First-principles data

F8In4Si (P-1) by hybrid DFT (HSE06) → theoretical lowest direct bandgap 0.34 eV
chalcopyrite N2NaP by DFT (r2SCAN) → theoretical lowest direct bandgap 5.45 eV
AgLiTe2 (Pnma) by hybrid DFT (HSE06) → theoretical lowest direct bandgap 1.32 eV
BrCs2GeI3 (Cmc21) by hybrid DFT (HSE06) → theoretical lowest direct bandgap 1.83 eV
S3O8 (P1) by hybrid DFT (HSE06) → theoretical lowest direct bandgap 6.55 eV
strontium zincate (Pnma) by hybrid DFT (HSE06) → theoretical lowest direct bandgap 3.85 eV, calculated density 5.56 g/cm³, formation energy with respect to competing phases 0 meV atom⁻¹; vs expt.: SrZnO2 (Pnma): band gap = 3.95 eV (nanostructure, optical absorption edge)
NaSnN (P63mc) by hybrid DFT (HSE06) → theoretical lowest direct bandgap 2.11 eV
Lu2Cr4GaAl (R-3m) by hybrid DFT (HSE06) → theoretical lowest direct bandgap 1.75 eV
Cs2Ge2Se5 (P-43m) by r2SCAN+rVV10 → theoretical lowest direct bandgap 2.25 eV
BeI3Li (C2/m) by hybrid DFT (HSE06) → theoretical lowest direct bandgap 5.12 eV
F3KLi2 (P-62m) by hybrid DFT (HSE06) → theoretical lowest direct bandgap 8.35 eV
BaSr2Sb2 (P-3m1) by hybrid DFT (HSE06) → theoretical lowest direct bandgap 2.13 eV
Al2CuP5 (Pmn21) by hybrid DFT (HSE06) → theoretical lowest direct bandgap 1.69 eV
CrKMoS4 (Pm) by hybrid DFT (HSE06) → theoretical lowest direct bandgap 0.37 eV
FeKSSe (C2/m) by hybrid DFT (HSE06) → theoretical lowest direct bandgap 2.33 eV
N3NaTi2 (I4/mmm) by hybrid DFT (HSE06) → theoretical lowest direct bandgap 1.83 eV